Simulation summary

With r2SCAN meta-GGA, we obtain for neutral V_{Ge} (next to 2 Ge, 3 Si, 2 Ta and 3 W) in Ta2W2Ge3Si5 (Pm, no. 6) (24-site supercell) a mean outward shift of the defect site's first shell of neighbours of -0.033 Å and a largest shift of a host atom of 0.132 Å.
With GGA-PBEsol, we obtain for alpha-GeTe a volume of 26.3 Å³/atom. Experimentally, GeTe (Fm-3m) has a volume of 27.16 Å³/atom (diffraction).